Computed values

rhombohedral Li4CoCuIn2 (R3m), +1.5% biaxial strain in the (11-20) plane
functional: PBEsol
net magnetic moment: 0.0 μB/atom

mawbyite (H2PbFe2As2O10)
functional: WC
net magnetic moment: 0.5 μB/atom

orthorhombic Cd3SSeTe (Imm2), on the lattice of Hg3SSeTe
functional: r2SCAN
mean electron effective mass: 0.10 m_e

hexagonal CrP2 (P6/mmm)
functional: SCAN
remark: not the ground state; doubtful: it includes the strain energy of another functional's geometry
formation energy: 0.6 eV/atom

orthorhombic BaPbZr2O6 (Pmm2), +3% biaxial strain in the (001) plane
functional: rSCAN
remark: doubtful
mean electron effective mass: 0.82 m_e

β-TaNO, +1.5% uniaxial strain along [100], other dimensions held
functional: HSE06@PBE
calculated smallest direct gap: 3.570 eV
measured: unstrained TaNO (P21/c): smallest direct gap = 2.67 eV (powder, optical)

SnMgO2, sheet, +3% uniaxial strain along a shortest lattice vector
functional: PBE+D3
remark: doubtful
ionization energy: 3.5 eV

tetragonal MgVPCl (P4/mmm), -0.75% biaxial strain in the (001) plane
functional: LDA (VWN)
largest spin moment on one atom: 2.402 μB

tetragonal ordered InSb0.5As0.5 (P-4m2)
functional: PET-MAD-S 1.6 (machine-learned potential)
energy relative to the I-42d structure: 8.34 meV/atom

trigonal MnFe2 (P-3m1), -3% biaxial strain in the (0001) plane
functional: PET-OMat-S (machine-learned potential)
remark: without LO-TO splitting
highest zone-center phonon frequency: 267 cm-1

monoclinic ordered In1.5Ga1.5N2Sb (Cm), -3% biaxial strain in the (100) plane
functional: PBEsol
longest distance from In to its first shell of neighbours: 2.201 Å
strain normal to the (100) plane: 2.591 %

hexagonal LaRu3Si2 (P6/mmm), at 8 GPa
functional: PBE
change in volume: -4.165 %

Co4AlGe3 (R3)
functional: r2SCAN
density of states within about 0.2 eV of the Fermi level: 0.345 states/eV per atom
spin polarisation near the Fermi level: 2.22 %
largest spin moment on one atom: 0.860 μB

orthorhombic Sc3Al2GaN6 (Pmm2), on the lattice of Sc3Al2InN6
functional: mBJ
hole mass (harmonic mean over directions): 0.507 m_e

GeSi3 (P2/m)
functional: PET-OMAD-S (machine-learned potential)
lowest optical phonon at the zone centre (negative if imaginary): 68.19 cm⁻¹

Ta2MoN3 (P-6m2)
functional: SevenNet-l3i5 (machine-learned potential)
bulk modulus: 332 GPa

orthorhombic Ag5CuSn2 (Pmm2), -3% biaxial strain in the (001) plane
functional: PBEsol
remark: doubtful
energy relative to the unstrained cell: 11.97 meV/atom

orthorhombic Ga2AlSb3 (Imm2)
functional: GW (G₀W₀@PBE)
calculated smallest direct gap: 0.879 eV

trigonal ordered GaSe0.75S0.25 (P3m1)
functional: MACE-MPA-0+D3(BJ) (machine-learned potential)
volume: 24 Å³/atom

orthorhombic perovskite RbNbO3, -3% biaxial strain in the (001) plane
functional: PBEsol
lowest optical phonon at the zone centre (negative if imaginary): 159.3 cm⁻¹
mean electronic relative permittivity: 5.321
long-wavelength refractive index (mean over directions): 2.307

beta-quartz SiO2, -0.5% uniaxial strain along [11-20]
functional: Tersoff (force field)
energy relative to the unstrained cell: 0.096 meV/atom
uniaxial stress, positive in tension: -0.429 GPa

orthorhombic ZrWNi (Imma), spins alternating (010) planes
functional: PBE
density of states within about 0.4 eV of the Fermi level: 1.229 states/eV per atom
largest spin moment on one atom: 0.000 μB
energy relative to the ferromagnetic start: 0.85 meV per Ni atom

TlScF4 (P4/mmm), +1% uniaxial strain along [001]
functional: PET-MAD-S 1.6 (machine-learned potential)
volume: 18 Å³/atom

TiSnO4 (P-4m2)
functional: PBE
volume: 11 Å³/atom